crystal  symmetry  system  theory  remark  result  experiment
Ge1 Mg6 O8  Fm3̄m  -4.5% biaxial strain parallel to (001), zero out-of-plane strain  r2SCAN0  -  calculated lowest direct band-gap energy E_dir 7.985 eV  -
S1 Sn1 Te1  P3m1  -  DFT (LDA)  -  density of states N(E) averaged over approximately E_F ± 0.2 eV 0.338 states/eV per atom  -
Co1 Fe2 Ir6  P3̄1m  (0001) plane strained biaxially by +1.5%  WC  -  magnetic moment 0.72 μB per atom  -
Ag2 Al3 Li1 O6  C2/m  -  AM05  -  m_h* (harmonic average over directions) 1.600 m_0  -
alpha-tellurium dioxide  P4₁2₁2  (110) plane strained biaxially by -1%  HISS  -  calculated lowest direct band-gap energy E_dir 4.800 eV  unstrained TeO2 (alpha-TeO2 (paratellurite), P41212): smallest direct gap = 3.79 eV (powder, diffuse reflectance spectroscopy)
As5 In6 P1  C222  -  r2SCAN+D3(BJ)  -  electron effective mass 0.02 m_0  -
Al3 As2 Ga1 Sb2  Pmm2  -  WC  -  electron effective mass 0.08 m_0  -
As2 Ga3 In2 P3  R3m  -  DFT-PBEsol  doubtful: the gap is so narrow that the bands may be crossed or inverted  calculated lowest direct band-gap energy E_dir 0.134 eV  -